Computed values

orthorhombic BiCrO₃
functional: r2SCAN+U
atomic volume: 11.7 A^3/atom
experiment: BiCrO3 (C2/c): volume = 11.77 Å³/atom (50 K, diffraction)

YIr2Ga2 (P4/nmm), (104) surface
functional: r²SCAN
surface energy per unit area: 1.61 J/m2

Na₂LiAlF₆ (P2₁/c, No. 14)
functional: BSE on r2SCAN
linear dichroism in F K-edge XAS: 0.60 Mb
BSE core-exciton binding energy of the first F K-edge peak: 0.7 eV

ErPdIn(30-32) surface (P-62m, No. 189)
functional: r²SCAN
surface energy per unit area: 1.22 J/m2

Ca₃Lu₄O₉(10-17) surface (R3, No. 146)
functional: r²SCAN
remark: may be polar
surface energy per unit area: 1.32 J/m2

BiSc₃Se₂ (C2/c, No. 15)
functional: r²SCAN
relative spread of the superconducting gap Δk across the Fermi surface in r2SCAN: 52 %
r2SCAN superconducting coherence length in the clean limit: 218 nm
clean-limit London penetration depth (r2SCAN): 74 nm
λ⟨ω²⟩ (r2SCAN): 148 meV²
r2SCAN logarithmically averaged phonon energy ħω_log: 14.1 meV

LiCu₆ (R-3, No. 148)
functional: r²SCAN
compression modulus: 127 GPa

TiSnO₄ (P-42₁m, No. 113), temperature: 300
functional: Boltzmann equation in r2SCAN
average lattice thermal conductivity at 300 K (r2SCAN): 7.74 W m⁻¹ K⁻¹
smallest eigenvalue of the κL tensor at 300 K (r2SCAN-BTE): 7.32 W m⁻¹ K⁻¹
κL,max/κL,min at 300 K (r2SCAN, BTE): 1.09
mean relative phonon linewidth at 300 K (BTE, r2SCAN): 3.42 %
off-diagonal fraction κOD/κL at 300 K (BTE, r2SCAN): 8.93 %